DFT results

r2SCAN+rVV10 gives BaO6 [C2/m] a magnetization M of 0.00 μ_B/atom.
r2SCANh predicts that Ga11In12Ge2P23 [Pm] has a mean atomic volume of 22.9 Å3/atom.
r2SCAN+rVV10 predicts that GeS2 [P-3m1] has a sliding barrier ΔE_slide of 1.44 meV Å⁻².
DFT (PBEsol) predicts that Pd3As2Se4 [Pbca] has a magnetization M of 0.00 μ_B/atom.
HSE06+D3 gives Pt2BP7F24 [R3m] a density of 3.16 g/cc.
DFT (r2SCAN) gives PdMnGe [Ima2] a magnetization M of 1.25 μ_B/atom. In experiments on PdMnGe (P-62m), the saturation moment per atom is 1.167 μB (powder, 6 K, saturation magnetization).
DFT (r2SCAN) predicts that Na7Ba4CaMg4SiO32P7 [P1] has a magnetization M of 0.00 μ_B/atom.
r2SCAN+rVV10 gives IrCuTe4 [P21/c] a formation energy from the elements of -0.21 eV per atom.
DFT (r2SCAN) gives the (100) surface of Si15O8N14 [Pc] (remark: may be polar) a γ_surf of 2.30 J/m2.
hybrid DFT (HSE06) predicts that vanadyl arsenate [P21/c] has a calculated direct gap E_g^dir of 3.83 eV and a calculated E_g^SOC of 3.80 eV.
DFT (r2SCAN) gives W2Si [P42/mnm] a compression modulus of 283 GPa.
DFT (r2SCAN) gives SrPb2Ir3O11 [Pn-3] (remark: the magnetic order is undecided) a largest local moment of 0.30 μB, a magnetisation μ_0M of 0.01 T, a spin polarization ratio at the Fermi energy (absolute value) of 29 % and an energy change from FM to the most stable non-FM ordering of -3 meV per magnetic atom.
DFT (r2SCAN) predicts that TaNiAl [Imma] has a formation energy from the elements of -0.49 eV per atom.
DFT (r2SCAN) gives Be2TiN2 [P63/mmc] a magnetization M of 0.00 μ_B/atom.
DFT (r2SCAN) predicts that Ba3PdNb2O9 [P-3m1] has a formation energy from the elements of -2.82 eV per atom.
DFT (r2SCAN) gives the (001) surface of ZnBe2Ir2 [I4/mmm] (remark: on (001), C next to Be, H to Ir) a CH4 dissociated-state energy with the fragments next to each other (r2SCAN meta-GGA) of 0.86 eV.